Calculated properties

* lithium hexafluorozirconate [#15]: HSE06 calculated direct gap E_g^dir 7.95 eV
* Ba3Na2Te2F4 [#139]: HSE06 calculated direct gap E_g^dir 3.60 eV
* HfNBr [Pmmn]: HSE06+D3 calculated direct gap E_g^dir 3.26 eV, crystal density 7.38 g/cm^3, formation energy with respect to competing phases 42 meV per atom
* cubic perovskite cesium calcium fluoride [#221]: HSE06 calculated direct gap E_g^dir 9.24 eV
* chromyl fluoride [#113]: HSE06 calculated direct gap E_g^dir 4.43 eV
* MoSc2O6 [#149]: HSE06 calculated direct gap E_g^dir 3.52 eV
* Tl2BrF [#166]: HSE06 calculated direct gap E_g^dir 2.75 eV
* SiPCl [#31]: HSE06 calculated direct gap E_g^dir 3.25 eV
* Sr2CN2Cl2 [#12]: HSE06 calculated direct gap E_g^dir 5.91 eV
* HgAlCl4 [P-1]: HSE06 calculated direct gap E_g^dir 3.89 eV
* In2Tl3F7 [#1]: HSE06 calculated direct gap E_g^dir 3.80 eV
* ZnNb2S4 [Pmc21]: HSE06 calculated direct gap E_g^dir 0.95 eV
* HfHg3Cl6 [#2]: HSE06+D3 calculated direct gap E_g^dir 2.86 eV, crystal density 6.29 g/cm^3, formation energy with respect to competing phases 13 meV per atom
* Bi2YO4I [#123]: HSE06 calculated direct gap E_g^dir 2.81 eV
* RbGeCl2F [#11]: HSE06 calculated direct gap E_g^dir 5.29 eV
* AlSBr [#29]: HSE06 calculated direct gap E_g^dir 5.04 eV
* cubic double perovskite barium yttrium tantalate: HSE06 calculated direct gap E_g^dir 4.98 eV [experiment: band gap = 4.6 eV (powder, diffuse reflectance)]
* Pb5SiO12P2 [#11]: HSE06 calculated direct gap E_g^dir 4.38 eV
* GeIrSe [P21/c]: r2SCAN+rVV10 calculated direct gap E_g^dir 1.28 eV
* perovskite cesium calcium hydride: r2SCAN calculated direct gap E_g^dir 3.64 eV
* CuKO [#63]: HSE06 calculated direct gap E_g^dir 2.56 eV, crystal density 2.98 g/cm^3, formation energy with respect to competing phases 17 meV per atom [experiment: CuKO (KAgO type, I-4m2): density = 3.27 g/cm³ (directly measured density)]
* Sc2PbSe4 [#62]: r2SCAN+rVV10 calculated direct gap E_g^dir 1.66 eV
* Na2MgC2O6 [#148]: HSE06 calculated direct gap E_g^dir 6.68 eV
* BaCs3F5 [#160]: r2SCAN calculated direct gap E_g^dir 6.27 eV
* BeThN2 [I-42d]: r2SCAN+rVV10 calculated direct gap E_g^dir 1.98 eV
* CsBrCl4 [#12]: HSE06 calculated direct gap E_g^dir 3.55 eV
* Ca3SnH2 [Cmcm]: HSE06 calculated direct gap E_g^dir 0.56 eV, calculated E_g^SOC 0.51 eV, crystal density 3.02 g/cm^3, formation energy with respect to competing phases -30 meV per atom
* TaVO5 [Cmcm]: HSE06 calculated direct gap E_g^dir 3.74 eV
* orthorhombic CsCaI3 [Pnma]: r2SCAN+rVV10 calculated direct gap E_g^dir 4.44 eV
* Na4TeO5 [#2]: r2SCAN calculated direct gap E_g^dir 3.04 eV
* TaAcSiO6 [#149]: HSE06 calculated direct gap E_g^dir 5.14 eV
* Hg2BrF3 [#156]: HSE06 calculated direct gap E_g^dir 1.33 eV